First-principles data

## Ba3SrNb2O9 (P-3m1), +3% uniaxial strain along [11-20]
MACE-MPA-0 (machine-learned potential) results
E(ε) − E(0): 5.763 meV/atom
longitudinal stress in uniaxial tension (+) or compression (−): 3.707 GPa

## ZrSn$_3$S$_5$Se$_3$ (R3m)
MACE-MPA-0 (machine-learned potential) results
average volume per atom: 25.5 Å3/atom

## SrSc$_2$Te$_4$ (P2/m)
GAM results
v$_t$ (polycrystal): 1.965 km/s
Debye characteristic temperature from elastic data: 197.1 K

## Y$_2$ScAg$_3$O$_6$ (C2/m)
PBEsol results
static k value: 11.7

## K2NaBi (P63/mmc)
HSE06 results
a-axis lattice constant: 5.726 Å
lattice parameter c: 11.22 Å
ρ: 3.231 g/cm^3
average nearest-neighbor distance: 3.496 Å
shortest center-to-vertex distance in the K coordination polyhedron: 3.685 Å
longest K–X distance (X = first-shell neighbor): 3.827 Å

## CaNi2InZn2 (P-3m1)
MACE-MPA-0 (machine-learned potential) results
average volume per atom: 17.9 Å3/atom

## Ba2AuCuP2 (P-6m2)
PET-OMat-S (machine-learned potential) results
stiffness matrix element C44: 29.85 GPa
ν$_{VRH}$: 0.278
aggregate compressional wave velocity V$_P$: 3.901 km/s
v$_t$ (polycrystal): 2.163 km/s
Debye characteristic temperature from elastic data: 244.5 K

## AlPSSe$_3$ (P1)
r2SCAN-L results
ΔE$_f$: -0.50 eV/atom

## Zn$_6$Se$_2$TeS$_3$ (P1)
HSE06 results
remark: doubtful: it includes the strain energy of another functional's geometry
mixing energy relative to Zn$_3$SeTe$_2$ and Zn$_3$SeS$_2$ in the Cc structure: 19.88 meV/atom

## SnB$_2$TiSe$_6$ (R$\bar{3}$)
PBEsol results
average volume per atom: 22.7 Å3/atom

## Ga$_4$AlSb$_5$ (Imm2)
LAK results
remark: doubtful: it includes the strain energy of another functional's geometry
ΔE$_f$: -0.26 eV/atom

## Ta$_2$W$_5$ (I4/mmm)
HISS results
average volume per atom: 16.3 Å3/atom

## HfZrS3Te (Cm), +0.75% biaxial strain in the (100) plane
rVV10 results
E(ε) − E(0): 1.017 meV/atom
mean in-plane stress (negative in compression): 0.891 GPa

## Y2ZrInO (P4/mmm)
PBEsol results
stiffness matrix element C33: 219.1 GPa
stiffness matrix element C44: 51.18 GPa
orientationally averaged unscreened plasma frequency: 3.402 eV
Drude plasma frequency for light polarized in the basal plane: 3.598 eV
c-axis Drude plasma frequency: 2.972 eV
orientationally averaged ρλ figure of merit: 17.74 10⁻¹⁶ Ω m²

## FeRu$_3$Al$_4$ (P4/mmm)
SevenNet-0 (machine-learned potential) results
ΔE$_f$: -0.64 eV/atom

## InAlS$_3$ (Cc)
HSE06 results
ρ: 3.205 g/cm^3
average nearest-neighbor distance: 2.266 Å
a-axis lattice constant: 6.622 Å
b lattice parameter: 11.86 Å
lattice parameter c: 6.475 Å
angle between the a and c axes of the conventional cell: 104.1 deg

## hexagonal InFeO$_3$ (P6$_3$/mmc), external pressure of 3 GPa
r²SCAN results
remark: not the ground state
average volume per atom: 11.7 Å3/atom
observed: InFeO3 (P63/mmc) at ambient pressure: volume 11.67 Å³/atom (296 K, diffraction)

## MgTiIrGa (F$\bar{4}$3m), under uniaxial strain of -1% in the [111] direction
PBEsol+DMFT results
largest persistent d-electron local moment in the paramagnet: 0.000 Bohr magnetons
max. instantaneous d moment: 1.628 Bohr magnetons

## Mo6B2Ge (P312)
HSE06 results
bulk modulus B$_0$: 198 GPa

## Ca$_4$SeSF$_4$ (C2/m)
r²SCAN results
average volume per atom: 17.8 Å3/atom

## Mg$_2$HgZn$_3$Se$_6$ (P3m1)
PET-OMat-S (machine-learned potential) results
average volume per atom: 25.9 Å3/atom

## Ti$_2$As$_3$S (P4mm)
PBEsol results
ρ$_{0λ}$ along c: 112.9 10⁻¹⁶ Ω m²
ν$_{VRH}$: 0.296
aggregate compressional wave velocity V$_P$: 5.769 km/s
v$_t$ (polycrystal): 3.106 km/s
Debye characteristic temperature from elastic data: 407.4 K

## B19 TiAu (Pmma), +0.5% (001) biaxial strain
HSE06 results
remark: doubtful: the average over energy may be far from the value at the Fermi level itself, and can even change the other way
DOS within ~0.2 eV of E$_F$: 0.505 states/eV per atom

## InGaY4N6 (Cm)
mBJ results
calculated minimum direct band gap: 2.336 eV